DFT results

Cs3LiPb5 (space group I4mm) | r²SCAN with spin-orbit coupling | spin splitting at the top of the valence band with the r2SCAN meta-GGA 17 meV | CB-edge spin splitting Δ_c from r2SCAN 10 meV | r²SCAN conduction-band-edge Rashba constant 0.21 eV Å | proportion of conduction band edge spin polarization along one axis, r2SCAN meta-GGA 50 % | overall single-axis fraction of the CBM spin texture (r2SCAN) 50 %
Dy-Rh-In compound DyRh4In3 (space group P4/mmm, tetragonal) | r²SCAN | formation energy -0.7 eV atom⁻¹
ZnGaP2N5 (space group Cc, monoclinic) | r²SCAN | theoretical density 4.34 g cm⁻³ | cohesive energy 4.44 eV atom⁻¹
TiOSe (space group R-3m) | r²SCAN | calculated direct band gap 0.29 eV
plutonium iron silicide PuFe2Si2 (space group C2/m, monoclinic) | r²SCAN | magnetization M 0.0 μ_B/atom
europium titanium niobium nitride EuTiNb2N4 (space group P-3m1, trigonal) | PBEsol, Reuss's bound at 300 K | B_R (300 K, PBEsol) 255 GPa
beryllium phosphide (Be3P2) (space group P4_2/nmc, tetragonal) | r²SCAN | formation energy -0.3 eV atom⁻¹
Mn-Co-Al compound Mn2CoAl (space group F-43m, cubic) | r²SCAN | magnetization M 0.5 μ_B/atom [measured: saturation moment per atom 0.4875 μB (polycrystal, 5 K, SQUID)]